Computed values

According to DFT (PBEsol), K1 Na1 O6 Ta2 [Amm2] ((001) in-plane biaxial strain of +3%) has an a-axis lattice constant of 8.175 angstrom, a lattice constant b of 5.783 angstrom, a cell parameter along the c axis of 5.498 angstrom, a volumetric mass density of 6.644 g/cm³, an average nearest-neighbor distance of 2.154 angstrom and a minimum first-shell distance around K of 2.748 angstrom. At the r2SCAN meta-GGA level, Ni1 Si3 Zr1 [Cmmm] shows an a-axis lattice constant of 3.888 angstrom, a lattice constant b of 20.22 angstrom, a cell parameter along the c axis of 3.802 angstrom, a volumetric mass density of 5.203 g/cm³ and an average nearest-neighbor distance of 2.330 angstrom. At the r2SCAN meta-GGA level, C2 Nb1 Ta3 [C2/m] ((001) in-plane biaxial strain of -1.5%) shows an a-axis lattice constant of 9.757 angstrom, a lattice constant b of 6.146 angstrom, a cell parameter along the c axis of 7.356 angstrom, a volumetric mass density of 13.38 g/cm³, an average nearest-neighbor distance of 2.174 angstrom and a minimum first-shell distance around Nb of 2.177 angstrom. According to r2SCAN meta-GGA, Ge1 Pb7 Sn8 [P-4] has an a-axis lattice constant of 6.682 angstrom, a cell parameter along the c axis of 13.39 angstrom, a volumetric mass density of 6.870 g/cm³, an average nearest-neighbor distance of 2.849 angstrom, a minimum first-shell distance around Pb of 2.784 angstrom and a longest center-to-vertex distance in the Pb coordination polyhedron of 2.982 angstrom. According to r2SCAN meta-GGA, Co1 Hf1 Ni1 Si3 [R3m] ((0001) in-plane biaxial strain of +0.5%) has an a-axis lattice constant of 3.881 angstrom, a cell parameter along the c axis of 19.95 angstrom, a volumetric mass density of 7.281 g/cm³, an average nearest-neighbor distance of 2.348 angstrom, a minimum first-shell distance around Co of 2.331 angstrom and a longest center-to-vertex distance in the Co coordination polyhedron of 2.538 angstrom. According to r2SCAN meta-GGA, Ca1 Ir1 S6 Sr2 [P21/c] has an a-axis lattice constant of 5.708 angstrom, a lattice constant b of 7.664 angstrom, a cell parameter along the c axis of 11.48 angstrom, a volumetric mass density of 4.396 g/cm³, an average nearest-neighbor distance of 2.489 angstrom and a β (conventional cell) of 115.5 deg. At the r2SCAN meta-GGA level, Au1 Ni4 Ti1 [F-43m] (at 7.5 GPa) shows an a-axis lattice constant of 6.574 angstrom, a volumetric mass density of 11.21 g/cm³, an average nearest-neighbor distance of 2.458 angstrom, a minimum first-shell distance around Ti of 2.725 angstrom, a longest center-to-vertex distance in the Ti coordination polyhedron of 2.847 angstrom and a ΔV/V0 of -3.244 %. According to DFT (PBEsol), O8 Sr3 V2 [C2] ((001) in-plane biaxial strain of +1.6%) has an a-axis lattice constant of 9.835 angstrom, a lattice constant b of 5.666 angstrom, a cell parameter along the c axis of 7.376 angstrom, a volumetric mass density of 4.441 g/cm³, an average nearest-neighbor distance of 1.882 angstrom and a minimum first-shell distance around V of 1.694 angstrom. According to DFT (PBEsol), Ga2 Ge1 Mn5 [I-4m2] ((001) in-plane biaxial strain of -1%) (remark: not the ground state) has an a-axis lattice constant of 3.676 angstrom, a cell parameter along the c axis of 14.34 angstrom, a volumetric mass density of 8.339 g/cm³, an average nearest-neighbor distance of 2.550 angstrom, a minimum first-shell distance around Mn of 2.537 angstrom and a longest center-to-vertex distance in the Mn coordination polyhedron of 2.607 angstrom. At the r²SCAN+rVV10 level, Cl1 I1 Sn1 [Pnma] shows an a-axis lattice constant of 8.522 angstrom, a lattice constant b of 4.387 angstrom, a cell parameter along the c axis of 10.14 angstrom, a volumetric mass density of 4.925 g/cm³ and an average nearest-neighbor distance of 2.772 angstrom. In experiments on it, a = 8.42, b = 4.43, c = 10.04 Å (X-ray diffraction, on the paper's own axes). According to DFT (PBEsol), Ba1 Co2 Ge1 [P63/mmc] (at 6 GPa) has an a-axis lattice constant of 4.042 angstrom, a cell parameter along the c axis of 10.55 angstrom, a volumetric mass density of 7.291 g/cm³, an average nearest-neighbor distance of 2.476 angstrom, a minimum first-shell distance around Co of 2.345 angstrom and a longest center-to-vertex distance in the Co coordination polyhedron of 2.379 angstrom. According to HSE06+D3, C6H10Cl4N4Pd [P-1] (at 1.5 GPa) has an a-axis lattice constant of 6.764 angstrom, a lattice constant b of 6.988 angstrom, a cell parameter along the c axis of 7.030 angstrom, a volumetric mass density of 2.211 g/cm³, an average nearest-neighbor distance of 1.269 angstrom and a mean distance d_avg of the 4 nearest atoms from the Pd site of 2.294 angstrom. At the DFT (PBEsol) level, Ag2 F7 Zn2 [C2/m] shows an a-axis lattice constant of 6.849 angstrom, a lattice constant b of 9.061 angstrom, a cell parameter along the c axis of 5.586 angstrom, a volumetric mass density of 4.606 g/cm³, an average nearest-neighbor distance of 1.982 angstrom and a β (conventional cell) of 94.14 deg. At the DFT (PBEsol) level, Ca1 Ga1 Sn1 [P63/mmc] shows an a-axis lattice constant of 4.463 angstrom, a cell parameter along the c axis of 17.27 angstrom, a volumetric mass density of 5.092 g/cm³ and an average nearest-neighbor distance of 2.853 angstrom. At the r2SCAN meta-GGA level, Ba2 Cd1 H6 [I4/mmm] shows an a-axis lattice constant of 4.230 angstrom, a cell parameter along the c axis of 14.92 angstrom, a volumetric mass density of 4.888 g/cm³ and an average nearest-neighbor distance of 2.252 angstrom. At the DFT (PBEsol) level, Al2 Cd1 O4 [P-42m] shows an a-axis lattice constant of 4.238 angstrom, a cell parameter along the c axis of 5.119 angstrom, a volumetric mass density of 4.160 g/cm³ and an average nearest-neighbor distance of 1.840 angstrom.